When HfMoSe3Te in P3m1 (+3.38% shear strain between [11-20] and [0001]) is calculated with r2SCAN+rVV10, the electronic density of states near the Fermi level (within about 0.2 eV) is 0.282 states/eV per atom, the E$_{strain}$ is 0.761 meV/atom and the shearing stress (τ) is 0.278 GPa. When Cu$_6$SeS$_5$ in Cm, monoclinic (-2.4% biaxial strain in the (010) plane) is calculated with GGA-PBEsol, the atomic volume is 16 Å³/atom. We ran TPSS on NiPtCo$_2$Si$_4$ in Pm, monoclinic and found that its electronic density of states near the Fermi level (within about 0.2 eV) is 0.291 states/eV per atom. When CdAlInTe4 in I-4 is calculated with r²SCAN, the calculated direct band gap is 1.658 eV. We ran GGA-PBEsol on Cu8O2SeS in F-43m (-3% biaxial strain in the (001) plane, other dimensions held) and found that its average electron effective mass is 0.15 m₀. We ran GGA-PBE on a 2D form of BiSnSbTe$_4$ (+3% uniaxial strain in its plane, at right angles to a shortest lattice vector, other dimensions held) and found that its electron affinity is 4.6 eV. When CaKCO$_3$F in P$\bar{6}$m2, hexagonal (+1% biaxial strain in the (0001) plane) is calculated with r²SCAN, the calculated direct band gap is 4.945 eV. We ran RPBE on α′-FeCo (-1% uniaxial strain along [110]) and found that its atomic volume is 12 Å³/atom. When unstrained FeCo (Pm-3m) is measured, the volume is 11.66 Å³/atom (diffraction). We ran LDA on ordered Mg$_{0.5}$Hg$_{0.5}$S in R3m, rhombohedral (-2.4% biaxial strain in the (0001) plane) and found that its E$_{strain}$ is 8.855 meV/atom and its mean in-plane stress σ$_∥$ (positive = tensile) is -2.473 GPa. When TiCaSrO$_4$ in I4mm, tetragonal (-1% biaxial strain in the (001) plane) is calculated with SevenNet-0 (machine-learned potential), the atomic volume is 13 Å³/atom. When AgSbS$_2$ in Pmmm, orthorhombic is calculated with PET-OMat-S (machine-learned potential) (remark: without LO-TO splitting), the ω$_{max}$(Γ) is 254 cm-1. We ran MACE-MPA-0 (machine-learned potential) on Cu4ScGa3O8 in P-3m1 and found that its C44 is 22.46 GPa. When ordered Sn$_{0.5}$Ge$_{0.5}$ScSbS$_4$ in C222, orthorhombic is calculated with GGA-PBEsol (remark: doubtful: the gap is so narrow that the bands may be inverted), the orientationally averaged effective hole mass (harmonic average) is 0.099 m₀. When ordered Hf$_{0.5}$Ti$_{0.5}$O$_2$ in R$\bar{3}$m, rhombohedral is calculated with LDA+U, the average electron effective mass is 1.13 m₀. When TiCoGa5 in P4/mmm (at 6 GPa) is calculated with GGA-PBE, the atomic volume is 15 Å³/atom. We ran GGA-PBEsol on AlKSTe in Pmm2, orthorhombic (at 1.5 GPa) and found that its electronic density of states near the Fermi level (within about 0.2 eV) is 0.036 states/eV per atom.